Computed values

HSE06 run on Ba5O4(OH)2 in P-3m1 finished: theoretical least direct gap = 3.66 eV, theoretical band gap with spin-orbit coupling = 3.63 eV
r2SCAN+rVV10 run on CsAgH2I4 in I222 finished: theoretical least direct gap = 3.46 eV, theoretical band gap with spin-orbit coupling = 3.18 eV
r²SCAN run on Ba6Cu3N5 in P42mc finished: theoretical least direct gap = 0.83 eV
HSE06 run on Sb2OS2 in C2/m finished: theoretical least direct gap = 1.92 eV, theoretical band gap with spin-orbit coupling = 1.83 eV, theoretical least direct gap with spin-orbit coupling = 1.87 eV
HSE06 run on K3Tb2ScS6 in C2/m (remark: 4f levels left out) finished: theoretical least direct gap = 3.51 eV
HSE06 run on Ba3YIrO6 in R-3c finished: theoretical least direct gap = 3.43 eV, theoretical band gap with spin-orbit coupling = 3.19 eV, theoretical least direct gap with spin-orbit coupling = 3.26 eV
r2SCAN+rVV10 run on K3Ac3SnS8 in R-3m finished: theoretical least direct gap = 1.22 eV, theoretical band gap with spin-orbit coupling = 1.16 eV
r2SCAN+rVV10 run on Na2CeAcSe4 in P2/m finished: theoretical least direct gap = 1.05 eV, theoretical band gap with spin-orbit coupling = 1.00 eV
HSE06 run on ScNbSi2O8 in I-4m2 finished: theoretical least direct gap = 4.69 eV, theoretical band gap with spin-orbit coupling = 4.49 eV
HSE06 run on C7H10AgN3O3 in P-1 finished: theoretical least direct gap = 3.80 eV, theoretical band gap with spin-orbit coupling = 3.70 eV
r²SCAN run on Ca3Zr2SnN6 in C2/m finished: theoretical least direct gap = 1.88 eV, theoretical band gap with spin-orbit coupling = 1.39 eV
HSE06 run on ZrSeS in P63mc finished: theoretical least direct gap = 2.02 eV, theoretical band gap with spin-orbit coupling = 1.27 eV, theoretical least direct gap with spin-orbit coupling = 1.88 eV; vs measured: ZrSeS (P-3m1): band gap = 1.46 eV (single crystal, n-type, approximate)
r2SCAN+rVV10 run on Tl3Bi2Cl9 in P321 finished: theoretical least direct gap = 3.63 eV, theoretical band gap with spin-orbit coupling = 2.34 eV
HSE06 run on Cs2ZnO2 in P21/c finished: theoretical least direct gap = 3.16 eV, theoretical band gap with spin-orbit coupling = 3.13 eV
HSE06 run on Rb2ZrTeS2 in Cmcm finished: theoretical least direct gap = 1.96 eV, theoretical band gap with spin-orbit coupling = 1.91 eV, theoretical least direct gap with spin-orbit coupling = 1.91 eV
HSE06 run on Li2AgCuS2 in Ibam finished: theoretical least direct gap = 3.41 eV, theoretical band gap with spin-orbit coupling = 2.92 eV
HSE06 run on CdPtF6 in R-3 finished: theoretical least direct gap = 4.46 eV, theoretical band gap with spin-orbit coupling = 4.29 eV, theoretical least direct gap with spin-orbit coupling = 4.32 eV
HSE06 run on LiTl(BF4)2 in R-3 finished: theoretical least direct gap = 7.63 eV, theoretical band gap with spin-orbit coupling = 6.85 eV, theoretical least direct gap with spin-orbit coupling = 7.08 eV
HSE06 run on Ag3VO4 in Pmn21 finished: theoretical least direct gap = 2.14 eV, theoretical band gap with spin-orbit coupling = 2.08 eV
HSE06 run on KLiPuBr5 in C2/c finished: theoretical least direct gap = 3.35 eV
HSE06 run on CaAg2HfF8 in Pmmm finished: theoretical least direct gap = 4.59 eV, theoretical band gap with spin-orbit coupling = 4.44 eV, theoretical least direct gap with spin-orbit coupling = 4.50 eV
HSE06 run on Na2Ni2PaS4 in C2/m finished: theoretical least direct gap = 0.90 eV, theoretical band gap with spin-orbit coupling = 0.86 eV
HSE06 run on RbAu2F8 in P-1 finished: theoretical least direct gap = 0.48 eV
HSE06 run on Rb2CaV2O7 in P21/c finished: theoretical least direct gap = 5.16 eV, theoretical band gap with spin-orbit coupling = 5.15 eV
r2SCAN+rVV10 run on Cs2InAlCl6 in Fm-3m finished: theoretical least direct gap = 3.50 eV
HSE06 run on Ba2SrAl2As4 in C2/m finished: theoretical least direct gap = 0.85 eV, theoretical band gap with spin-orbit coupling = 0.75 eV
HSE06 run on Mg2TeSe in I-42d finished: theoretical least direct gap = 3.27 eV, theoretical band gap with spin-orbit coupling = 3.08 eV, theoretical least direct gap with spin-orbit coupling = 3.08 eV
HSE06 run on BaVO3 in C2221 finished: theoretical least direct gap = 2.31 eV
HSE06 run on Rb3NaCe2Se6 in C2/m finished: theoretical least direct gap = 2.09 eV, theoretical band gap with spin-orbit coupling = 1.94 eV
HSE06 run on TlCoMnSe3 in P21/m finished: theoretical least direct gap = 1.05 eV
HSE06 run on NaLiBe2F6 in C2/c finished: theoretical least direct gap = 10.01 eV, theoretical band gap with spin-orbit coupling = 9.98 eV
HSE06 run on cubic Sr2MgMoO6 finished: theoretical least direct gap = 3.48 eV, theoretical band gap with spin-orbit coupling = 3.40 eV; vs measured: Sr2MgMoO6 (I4/m): band gap = 2.7 eV (powder, diffuse reflectance)